Calculated properties

| compound | space group | system | functional | remark | result | measured |
|---|---|---|---|---|---|---|
| β-indium(II) selenide | - | free-standing 2D crystal, thickness 1 layer | revTPSS | - | computed minimum direct band gap 1.865 eV | InSe (P63/mmc): band gap 1.34 eV (as the energy of the lowest free exciton, at 17 K, by optical absorption, on a single crystal) |
| tetragonal zinc aluminate | I41/amd | Co replacing Al, 1 of 8 replaced | PBE | - | computed largest energy gap near the Fermi level 1.449 eV; computed energy separation between the highest filled and lowest empty states 1.449 eV | - |
| monoclinic SnPtSe4 | C2/c | free-standing 2D crystal, 2L | PBE+D3(BJ) | - | computed energy band gap 0.97 eV | - |
| tetragonal OsAl2 | I4/mmm | neutral missing Os atom, in-plane strain: -1.6% biaxial, plane: (001), cell size: 27 atoms, μ_Os at the Os-rich limit | PBEsol | doubtful: it includes the strain energy of another functional's geometry | defect formation enthalpy ΔHf 2.67 eV | - |
| hexagonal CsLuS2 | P63/mmc | neutral missing Lu atom, 32 atoms/cell | HSE06 | doubtful | computed largest energy gap near the Fermi level 2.625 eV; M_tot per cell 0.488 μ_B; largest local spin magnetic moment μ_spin 0.058 μ_B | - |
| cubic argentous oxide | - | (111) surface plane, film thickness 13.6 Å | r2SCAN | - | CBM depth below vacuum 4.44 eV | - |
| ordered As2Se0.5S2.5 | - | free-standing 2D crystal | PBE | - | ionization potential 5.91 eV | - |
| cubic ordered Hg0.75Zn0.25Te | P-43m | Bi replacing Te, 1 of 16 replaced | SCAN | doubtful: it includes the strain energy of another functional's geometry | substitution energy E_sub 1.08 eV | - |